Simulation summary

Compound	Symmetry	expt.	Theory	Mean atomic volume of the structure optimised with a machine-learned potential and not with DFT [Å3/atom]	MLIP formation energy (MLIP-relaxed structure, no DFT relaxation) [eV atom⁻¹]	Energy relative to competing phases from a machine-learning potential, on a geometry optimized with the potential but not with DFT [meV per atom]
NaBiAl2O6	R3	-	a learned potential, on a structure that the potential relaxed and DFT didn't	10.41	-2.266	108
LiNiCuSb	F-43m, cubic	-	a learned potential, on a structure that the potential relaxed and DFT didn't	13.78	-0.291	80
Pd5In4	P4/m	-	a learned potential, on a structure that the potential relaxed and DFT didn't	17.76	-0.495	139
BeAlB6	Imma, orthorhombic	-	a learned potential, on a structure that the potential relaxed and DFT didn't	8.26	0.169	250
NaAg2F7	C2	-	a learned potential, on a structure that the potential relaxed and DFT didn't	14.21	-1.328	63
Sr2Fe3As4	Ibam, orthorhombic	-	a learned potential, on a structure that the potential relaxed and DFT didn't	19.68	-0.613	40
LiCo3Ge4	R3, rhombohedral	-	a learned potential, on a structure that the potential relaxed and DFT didn't	12.52	-0.157	103
La2CeO5	P21/m, monoclinic	-	a learned potential, on a structure that the potential relaxed and DFT didn't	15.51	-3.724	52
NaAlSnO4	P-6, hexagonal	-	a learned potential, on a structure that the potential relaxed and DFT didn't	10.39	-2.478	64
LiSbSe2	R-3m, rhombohedral	-	a learned potential, on a structure that the potential relaxed and DFT didn't	22.29	-0.705	23
K3NiOTe	P21	-	a learned potential, on a structure that the potential relaxed and DFT didn't	29.74	-1.122	33
Mn2OCl2	I4/mmm, tetragonal	-	a learned potential, on a structure that the potential relaxed and DFT didn't	18.62	-1.698	141
NaO	Fddd, orthorhombic	Na2O2 (P-62m): formation enthalpy -531.2 kJ/mol, or -1.376 eV/atom (single crystal, 298 K); NaO (P-62m): volume 12.40 Å³/atom (diffraction)	a learned potential, on a structure that the potential relaxed and DFT didn't	11.41	-1.160	126
LaZn4Sb12	Im-3	-	a learned potential, on a structure that the potential relaxed and DFT didn't	26.32	-0.037	199
Cs3NiO6	P-1, triclinic	-	a learned potential, on a structure that the potential relaxed and DFT didn't	22.57	-1.092	26
LiNiIn2	Fm-3m	-	a learned potential, on a structure that the potential relaxed and DFT didn't	15.85	-0.291	-1